First-principles data

monoclinic ordered Zn0.75Hg0.25S0.5Se0.5 [Cm] / Stillinger-Weber (force field) / V/N 22.6 Å3/atom
Cd3ZnTe4 [Cm] / MACE-MPA-0 (machine-learned potential) / V/N 34.9 Å3/atom
hexagonal ordered RuNiGe0.5Si0.5 [P-6m2] / PET-OMat-S (machine-learned potential) / V/N 12.6 Å3/atom
Sc2In2Al3N7 [R3m], +3% biaxial strain in the (0001) plane / PBEsol / V/N 10.9 Å3/atom
antifluorite magnesium plumbide, uniaxial strain ε = +3% along [001] / PBEsol / V/N 26.9 Å3/atom [measured: unstrained Mg2Pb (Fm-3m): volume 26.62 Å³/atom (diffraction)]
rhombohedral neodymium oxyfluoride, (0001)-plane biaxial strain: -1.5% / CHGNet 0.3.0 (machine-learned potential) / V/N 15.0 Å3/atom [measured: unstrained NdOF (R-3m): volume 14.74 Å³/atom (diffraction)]
BiTaO4 [Pmn21] / PBEsol / V/N 14.0 Å3/atom [measured: BiTaO4 (Pnna): volume 13.72 Å³/atom (diffraction)]
Hf3SiO8 [C2/m], +1% biaxial strain in the (010) plane / PBE / V/N 11.6 Å3/atom
germanium-I / LDA / V/N 22.6 Å3/atom [measured: volume 22.64 Å³/atom (298 K, diffraction)]
hexagonal aluminum phosphide [P-6m2] / r2SCAN / V/N 16.6 Å3/atom
cubic niobium [Im-3m], 12 GPa / LDA / V/N 16.1 Å3/atom [measured: Nb (Im-3m) at ambient pressure: volume 18.56 Å³/atom (diffraction)]
Cd2SSe [Cm], Cm order with 56% unlike pairs / WC / V/N 26.6 Å3/atom
monoclinic ordered Mg0.375Zn0.625O [Pm] / PBEsol+D3 / V/N 11.8 Å3/atom
NbNiAl2 [I4/mmm] / r2SCAN / V/N 14.4 Å3/atom
orthorhombic ordered Ba0.5Sr0.5TiO3 [Amm2] / MACE-MPA-0 (machine-learned potential) / V/N 12.9 Å3/atom
monoclinic Zn2CdO3 [Cm], uniaxial strain ε = +0.75% along [100] / PET-OMat-S (machine-learned potential) / V/N 13.8 Å3/atom
orthorhombic ZrI5 [Cmcm] / LDA / V/N 35.7 Å3/atom
monoclinic SnHfSr2O6 [C2/m], (001)-plane biaxial strain: +1% / PBE / V/N 14.0 Å3/atom
Pb3Zn3S5Te [P3m1] / PET-OMAD-S (machine-learned potential) / V/N 27.2 Å3/atom
monoclinic ordered W0.5Mo0.5Ge0.5Si1.5 [Cm], uniaxial strain ε = +1.5% along [100] / PBEsol / V/N 13.9 Å3/atom
trigonal Al2YGe2 [P-3m1] / PET-OMat-S (machine-learned potential) / V/N 21.1 Å3/atom [measured: volume 20.52 Å³/atom (diffraction)]
tetragonal lutetium oxyiodide [P4/nmm], (001)-plane biaxial strain: -1% / PBE+D3(BJ) / V/N 22.2 Å3/atom [measured: unstrained LuOI (P4/nmm): volume 22.80 Å³/atom (293 K, diffraction)]
Pt3Cu2Hg3 [P4mm], -0.5% biaxial strain in the (001) plane / PBEsol / V/N 16.2 Å3/atom
cubic sodium hexachlorostannate [Fm-3m] / TPSS / V/N 27.9 Å3/atom
orthorhombic alumina [Pnnm], 4 GPa / PBE / V/N 12.4 Å3/atom [measured: Al2O3 (R-3c) at ambient pressure: volume 8.47 Å³/atom (diffraction)]
orthorhombic Ni2MnScP2 [Pmn2_1] / PBEsol / V/N 12.4 Å3/atom
trigonal TaTiCN [P3m1] / PET-OMat-S (machine-learned potential) / V/N 10.8 Å3/atom
rock salt hafnium carbide / vdW-DF-cx / V/N 12.3 Å3/atom
orthorhombic GaB5N4P2 [Amm2], 3 GPa / GFN1-xTB (tight binding) / V/N 10.9 Å3/atom
cubic hafnium oxide, 6 GPa / SevenNet-l3i5 (machine-learned potential) / V/N 10.7 Å3/atom [measured: HfO2 (Fm-3m) at ambient pressure: volume 11.15 Å³/atom (diffraction)]
trigonal Sn2CuNi [P3m1] / PBE / V/N 18.3 Å3/atom
thortveitite-type indium germanate / PBE / V/N 13.5 Å3/atom [measured: volume 12.73 Å³/atom (300 K, diffraction)]